Compound  Symmetry  Case  experimental value  Functional  Cell volume per atom [Å3/atom]
Ge3Si5  R3m  -  -  r²SCAN  21.0
PbSnSSe  P4/mmm  uniaxial strain ∥ [110]: +1%  -  LAK  29.0
Li<sub>4</sub>C<sub>2</sub>PN<sub>3</sub>  Amm2  uniaxial strain ∥ [001]: -1.2%  -  PBEsol  14.3
Ti<sub>2</sub>ZrSnO<sub>8</sub>  I-4  uniaxial strain ∥ [001]: -1.2%  -  rigid-ion Morse (force field)  11.0
Nb<sub>3</sub>WPd<sub>4</sub>Si<sub>4</sub>  Pm  -  -  PBEsol  14.7
ordered In<sub>0.8</sub>Ga<sub>0.2</sub>Sb  Imm2  -  -  PBEsol  33.4
fcc Ti  -  -  Ti (P63/mmc): volume = 17.66 Å³/atom (diffraction)  PW91  17.4
WMo  Imma  started as Imma  -  PBEsol  15.5
Sr<sub>2</sub>InVO<sub>6</sub>  Fm-3m  -  -  SevenNet-0 (machine-learned potential)  13.1
ordered In<sub>0.5</sub>Ga<sub>0.5</sub>Sb  P3m1  (0001) plane strained biaxially by +2%  -  WC  33.1
ordered Zr<sub>0.5</sub>Ti<sub>0.5</sub>N  P4/mmm  uniaxial strain ∥ [001]: -1%  -  MACE-MPA-0 (machine-learned potential)  11.1
TiVSiGe  Pm  (010) plane strained biaxially by +1.6%  -  LDA  14.0
ScBN<sub>2</sub>  P4/mmm  -  -  LDA  8.9
TaMoS<sub>3</sub>Se  P3m1  (0001) plane strained biaxially by -0.8%  -  rev-vdW-DF2  19.0
ordered HgS<sub>0.5</sub>Se<sub>0.5</sub>  R-3m  -  -  PET-OMAD-S (machine-learned potential)  21.5
ordered Al<sub>0.75</sub>In<sub>0.25</sub>N  Cm  uniaxial strain ∥ [010]: -1.5%  -  PBEsol  11.5
Fe  Fm-3m  -  volume = 11.58 Å³/atom (diffraction)  PBEsol  10.1
NiTa<sub>2</sub>O<sub>6</sub>  P-1  (001) plane strained biaxially by +2%  unstrained NiTa2O6 (P42/mnm): volume = 11.33 Å³/atom (diffraction)  PBEsol  12.5
Fe<sub>3</sub>Co<sub>5</sub>B<sub>4</sub>  Amm2  -  -  PET-OMat-S (machine-learned potential)  8.8
AlBN<sub>2</sub>  R32  -  -  rev-vdW-DF2  11.1
VSnS4  P2/m  +3% biaxial strain in the (100) plane  -  PBE+D3(BJ)  20.1
SrZn<sub>2</sub>Sb<sub>2</sub>  P-3m1  under an applied pressure of 4 GPa  SrZn2Sb2 (P-3m1) at ambient pressure: volume = 27.06 Å³/atom (diffraction)  MACE-MPA-0 (machine-learned potential)  25.8
MgCd<sub>2</sub>Zn<sub>2</sub>O<sub>5</sub>  C2/m  uniaxial strain ∥ [100]: -2.25%  -  PBE  11.5
Au  -  -  volume = 16.96 Å³/atom (diffraction)  optB86b-vdW  17.5